First-principles data

RPBE predicts that the intermetallic PbBi (001) surface in No. 225 (film 9.6 angstroms in thickness) has a calculated E_gap of 0.00 eV.

PET-MAD-S 1.6 (machine-learned potential) predicts that D023-ZrGa3 in No. 139 has an E_form of -0.52 eV per atom.

PET-OMat-S (machine-learned potential) predicts that Al6PAs2Sb3 in No. 6 has a G_VRH of 34.32 GPa, a Hill Young's modulus EH of 86.11 GPa, a highest zone-center phonon frequency of the computed cell of 394.7 cm⁻¹, a Poisson's ratio (Hill) of 0.255, a calculated Vickers hardness (empirical relation) of 5.182 GPa and a longitudinal acoustic velocity (polycrystalline average) of 5.275 km/s.

GGA-PBE predicts that the point defect V_{Si}⁰ (site 2 of 5) in CSi7 in No. 38 (32 atoms per supercell) has a N(E) within ~0.4 eV of EF of 0.175 states/eV per atom.

optB86b-vdW gives the intermetallic CoCuAl3 (11-20) surface in No. 156 (film 8.1 angstroms in thickness) a work function of 4.75 eV.

HSE06@PBE gives the point defect N_{i}⁰ in 2H-AlN (48 atoms per supercell) a calculated widest band gap in the vicinity of the Fermi level of 2.195 eV, a calculated energy gap between occupied and unoccupied states of 2.049 eV, a M_tot per cell of 1 μB and a maximum local spin moment of 0.207 μB. When undoped AlN (hexagonal, P63mc) is measured, the band gap is 6.28 eV (0 K).

PET-MAD-S 1.6 (machine-learned potential) gives the point defect V_{Ta}⁰ (site 2 of 2) in Ta3NbC4 (tantalum niobium carbide) in No. 139 (32-atom host supercell, chemical potentials taken from the elemental phases) a formation energy of 3.98 eV.

GGA-PBEsol predicts that the Ti2SiGe (010) surface in No. 11 (film 5.4 angstroms in thickness) has a N(E) within ~0.2 eV of EF of 0.536 states/eV per atom.

DFT-LDA predicts that AuInO2 (gold indium oxide) in No. 166 has a N(E) within ~0.4 eV of EF of 0.187 states/eV per atom.

GGA-PBE gives the point defect Au_{Co} in HfCoNiSi2 (hafnium cobalt nickel silicide) in No. 119 (20% Au substitution) (remark: doubtful) a M_tot per cell of 3.236 μB.

HSE06@PBE gives GaAlO3 (gallium aluminum oxide) in No. 8 a calculated E_gap of 4.67 eV. Experimentally, GaAlO3 (alloy, R-3c) has a band gap of 6.45 eV (film, XPS energy-loss onset).

PET-OMAD-S+D3(BJ) (machine-learned potential) predicts that rhombohedral Bi2Se3 in R-3m has a mean atomic volume of 26.6 A^3/atom. Experiment gives it a volume of 28.38 Å³/atom (diffraction).

HSE06@PBE gives Ta2O5 in Pmmn a calculated minimum direct band gap of 4.542 eV. Measurements on Ta2O5 (Amm2) find a band gap of 4.0 eV (powder, diffuse reflectance).

SevenNet-l3i5 (machine-learned potential) predicts that Sc3In2N5 (scandium indium nitride) in No. 12 has a compression modulus of 181 GPa.

GGA-PBE predicts that the (100) surface plane of WMoSi4 (tungsten molybdenum silicide) in No. 12 (film 15.7 angstroms in thickness) has a γ_surf of 2.41 J m⁻².

MACE-MPA-0 (machine-learned potential) predicts that BaAu2PbO4 in C2/m has an E_form of -1.17 eV per atom.

PBE+D3(BJ) predicts that a (0001)-oriented film of CO2 (~8 Å thick, outermost O replaced by S) has a CBM depth below vacuum of 3.27 eV.

GGA-PBE gives a (11-20)-oriented film of MgTe (magnesium telluride) (~9 Å thick, outermost Te replaced by S) an IP of 6.04 eV.

r2SCAN+D3(BJ) predicts that C substituting for N (site 1 of 8) in GeSi5N8 in Pm (1 in 24) has a calculated widest band gap in the vicinity of the Fermi level of 2.593 eV and a calculated energy gap between occupied and unoccupied states of 1.677 eV.

PET-OMat-S (machine-learned potential) gives the point defect Se_{As} (next to 1 Al and 3 Ga) in CuPt-ordered GaAlAs2 (site fraction 1/14) a ΔE_sub of -0.18 eV.

GGA-PBE gives the NiAs-type CrTe (11-20) surface (film 4.1 angstroms in thickness) a net spin moment of 2.00 μB per atom.

DFT-LDA predicts that SnSi2CGe2 in No. 156 has a softest optical mode frequency at q = 0 (negative if unstable) of 63.97 cm⁻¹.

optB88-vdW predicts that the point defect V_{Se}⁰ (site 6 of 8) in TaWMo2Se8 (tantalum tungsten molybdenum selenide) in No. 156 (36 atoms per supercell) has a N(E) within ~0.4 eV of EF of 0.263 states/eV per atom.

r²SCAN predicts that the (11-20) surface plane of CdZnSe2 (cadmium zinc selenide) in No. 156 (film 4.1 angstroms in thickness) has an IP of 6.25 eV.

optB88-vdW predicts that a sheet of WMoSe4 in Pmma (3 layers) has a harmonic average of the effective mass of holes over crystal directions of 0.951 m₀.

DFT-LDA gives a 2D sheet of yellow TlI (2 monolayers) an IP of 5.08 eV. In the lab, TlI (Cmcm) shows an ionisation energy of 5.6 eV (p-type).

r2SCAN+rVV10 gives the point defect Sn_{Sb} (site 1 of 2) in Ge3Sb2Se6 in No. 8 (site fraction 1/6) a length of lattice vector a of 6.798 Å, a cell length b of 3.926 Å, a cell parameter along the c axis of 20.62 Å, an average of the 6 shortest interatomic distances from the doping site of 2.925 Å and a volume change per atom of -0.203 %.

DFT-LDA predicts that a sheet of tetradymite-type Sb2SeTe2 in R-3m (1 layer) has a CBM depth below vacuum of 4.51 eV.

r²SCAN predicts that a neutral Ta-on-W antisite in TaW2N3 in P-6m2 (24-atom cell) has a N(E) within ~0.4 eV of EF of 0.407 states/eV per atom.

r²SCAN gives a sheet of Pt3Se2S4 (remark: doubtful) a harmonic average of the effective mass of holes over crystal directions of 0.787 m₀.

rev-vdW-DF2 gives the point defect V_{Zr}⁰ in ZrSeTe in No. 156 (27-atom host supercell, chemical potentials taken from the elemental phases) (remark: doubtful: it includes the strain energy of another functional's geometry) a formation energy of 4.84 eV.

SevenNet-0 (machine-learned potential) gives ScInAlN3 in P3m1 a mean atomic volume of 11.1 A^3/atom.